Simulation summary

Within PET-OMat-S (machine-learned potential), LiRuIn2 (Fm-3m) is found to have a bulk modulus B of 90 GPa.
CsCl-type ScAl was studied in LDA, where its bulk modulus B equals 87 GPa.
Sr2BiH (P4/mmm, No. 123) was studied in PET-MAD-S 1.6 (machine-learned potential), where its bulk modulus B equals 31 GPa.
Within SevenNet-0 (machine-learned potential), Zr6Al2CO (C2/m) is found to have a bulk modulus B of 135 GPa.
Within PBE, NiH (Fm-3m) is found to have a bulk modulus B of 198 GPa. Experimentally, it has a bulk modulus of 191 GPa (gamma2, fcc metal lattice with octahedral H (rocksalt), powder, 300 K, x-ray diffraction equation of state).
CdZn2Te3 (P3m1, No. 156) was studied in PBEsol, where its bulk modulus B equals 47 GPa.
Within PET-OMat-S (machine-learned potential), Li4AgInSn2 (R-3m, No. 166) is found to have a bulk modulus B of 37 GPa.
B2NP (R3m, No. 160) was studied in LDA, where its bulk modulus B equals 231 GPa.
silver nitrate (R-3c, No. 167) (on the lattice of NaNO3) was studied in MACE-MPA-0 (machine-learned potential), where its bulk modulus B equals 32 GPa. Experimentally, unstrained AgNO3 (Pbca) has a bulk modulus of 28.8 GPa.
Within PET-OMat-S (machine-learned potential), Ca6SnBiN2 (Fm-3m, No. 225) is found to have a bulk modulus B of 55 GPa.
Within PET-OMat-S (machine-learned potential), Mg2SnGeO6 (R3, No. 146) is found to have a bulk modulus B of 148 GPa.
Within rigid-ion Morse (force field), Mg2Zn3O5 (Imm2) is found to have a bulk modulus B of 139 GPa.
W3Ta (P2/m) was studied in EAM (force field), where its bulk modulus B equals 278 GPa.
Within PBE, ScGaN2 (P3m1) (on the lattice of ScInN2) is found to have a bulk modulus B of 74 GPa.
Within MACE-MPA-0 (machine-learned potential), NbAu2 (P6/mmm, No. 191) (at 3 GPa) is found to have a bulk modulus B of 219 GPa.
Within PBEsol, Al3PAs2 (Imm2, No. 44) is found to have a bulk modulus B of 77 GPa.